{"compound": "MnGa₄", "space_group": "Im3̄m", "system": "+3% shear, axes [110] and [001]", "method": "HISS", "remark": "not the ground state", "theoretical electronic band gap [eV]": 0.00, "expt.": "unstrained MnGa4 (Im-3m): band gap 0 eV (a metal, no gap)"}
{"compound": "ordered PbS₀.₂₅Se₀.₂₅Te₀.₅", "space_group": "P4/mmm", "method": "DFT-HSE06", "theoretical electronic band gap [eV]": 0.46}